orthorhombic BaY2Te4 (Pnma); r²SCAN+rVV10; bulk modulus B: 44 GPa
orthorhombic CaAu2Al (Pnma); r2SCAN; bulk modulus B: 79 GPa
ε-Cu3Sn (Pmmn); r2SCAN; bulk modulus B: 125 GPa [measured: bulk modulus 113.8 GPa (ultrasonic pulse-echo)]
rhombohedral Al3VO6 (R3); r²SCAN+U; bulk modulus B: 246 GPa
cubic V7Pt (Im-3m); r2SCAN; bulk modulus B: 219 GPa
orthorhombic barium magnesium fluoride (BaMgF4) (Cmc2_1); r2SCAN; bulk modulus B: 61 GPa [measured: bulk modulus 60.65 GPa (orthorhombic, 293 K, adiabatic, Hill average of single-crystal constants, ultrasonic pulse)]
Gd3MgO (Pm-3m); r2SCAN; bulk modulus B: 68 GPa
cubic KBaTa2O6 (Fm-3m); r2SCAN; bulk modulus B: 203 GPa
tetragonal Zr2Ir (I4/mcm); r2SCAN; bulk modulus B: 140 GPa
ilmenite cadmium titanium oxide (R-3); r2SCAN; bulk modulus B: 171 GPa [measured: CdTiO3 (perovskite, Pnma): bulk modulus 212 GPa (adiabatic aggregate value)]
tetragonal HfPd5Ge (P4/mmm); r2SCAN; bulk modulus B: 177 GPa
X2-Y2SiO5 (C2/c); r2SCAN; bulk modulus B: 99 GPa [measured: bulk modulus 108 GPa (polycrystal, impulse excitation)]
Na2Sn2Bi (Cmmm); r²SCAN+rVV10; bulk modulus B: 37 GPa
tetragonal Ca2CuFeO3Se (P4/nmm); r2SCAN; bulk modulus B: 103 GPa
KOsF6 (R-3); r2SCAN; bulk modulus B: 20 GPa
cubic disodium tungstate (Na2WO4) (Fd-3m); r²SCAN+U; bulk modulus B: 60 GPa
tetragonal Mn2FeAl3 (P4/mmm); r2SCAN; bulk modulus B: 119 GPa
Ga2VO4 (Imma); r2SCAN; bulk modulus B: 198 GPa
rock salt yttrium monotelluride; r2SCAN; bulk modulus B: 66 GPa [measured: bulk modulus 67 GPa (powder, high-pressure energy-dispersive XRD)]
tetragonal lanthanum platinum borocarbide (LaPt2B2C) (I4/mmm); r²SCAN+rVV10; bulk modulus B: 207 GPa
KSc3Se4 (R-3m); r2SCAN; bulk modulus B: 60 GPa
monoclinic Zn5In2Te8 (C2); r²SCAN+rVV10; bulk modulus B: 41 GPa
tetragonal Sc3Mg2Zr (P4/mmm); r2SCAN; bulk modulus B: 57 GPa
orthorhombic stannous oxide (SnO) (Pmn2_1); r²SCAN+rVV10; bulk modulus B: 21 GPa [measured: SnO (P4/nmm): bulk modulus 35 GPa]
monoclinic ZnNi4O5 (C2/m); r²SCAN+U; bulk modulus B: 209 GPa
Sc2InS (P63/mmc); r2SCAN; bulk modulus B: 81 GPa
Ag2In2SiSe6 (Cc); r²SCAN+rVV10; bulk modulus B: 37 GPa
trigonal Mg2Ga2SeS4 (P-3m1); r²SCAN+rVV10; bulk modulus B: 46 GPa
monoclinic Pr2C2H (C2/m); r2SCAN; bulk modulus B: 59 GPa
Zr3Al4C6 (R-3m); r2SCAN; bulk modulus B: 199 GPa
monoclinic Gd4O4Se3 (Cm); r2SCAN; bulk modulus B: 93 GPa
tetragonal CoAl5 (I4/mcm); r2SCAN; bulk modulus B: 110 GPa